Calculated properties

MoRe₂Si₅ (No. 123) (spin-restricted) was studied in DFT-r2SCAN, where its volume equals 13.1 Å³ per atom.

Within r²SCAN+U+rVV10, shcherbinaite (V₂O₅) is found to have a volume of 12.3 Å³ per atom. Measurements on V2O5 (Pmmn) find a volume of 12.80 Å³/atom (292 K, diffraction).